First-principles data

With GGA-PBEsol, we obtain for MgCd5Se3Te3 in Pm a theoretical smallest valence-to-conduction band gap at the same k-point of 0.473 eV.
Calculations on hexagonal tungsten mononitride in P-6m2, no. 187 with GGA-PBEsol yield a cell volume per atom of 10.1 Å³ per atom. As measured, WN (P-6m2) has a volume of 10.23 Å³/atom (diffraction).
Calculations on Ti3NiRh2 in P4/mmm, no. 123 with PET-OMat-S (machine-learned potential) yield a heat of formation of -0.62 eV atom⁻¹.
Calculations on Mn2Co2PtNi3 in C2/m with PET-OMat-S (machine-learned potential) (remark: not the ground state) yield a GH of 80.21 GPa, an aggregate Young's modulus Y (VRH) of 213.6 GPa, a highest phonon frequency at q = 0 for the cell used in the calculation of 332.3 cm^-1, a Poisson's ratio (Voigt–Reuss–Hill average) of 0.332, a longitudinal sound velocity vl (polycrystalline) of 5.562 km s⁻¹ and a transverse elastic wave velocity in the polycrystal of 2.792 km s⁻¹.
Calculations on SnSe2 in P63/mmc with r2SCAN+rVV10 (remark: doubtful) yield a DOS within ~0.2 eV of EF of 0.301 states/eV per atom and a ΔE (vs. I4/mcm phase) of 53.22 meV per atom.
Calculations on Sc3IrZn2 in P4/mmm with WC yield a DOS within ~0.2 eV of EF of 0.714 states/eV per atom.
Calculations on Bi2Ta2O7 in Fd-3m, no. 227 (keeping the Bi2Ir2O7 lattice) with HSE yield a theoretical energy gap of 0.00 eV.
Calculations on CaCo2Sn2 in I4/mmm, no. 139 with PET-OMat-S (machine-learned potential) yield a cell volume per atom of 20.3 Å³ per atom.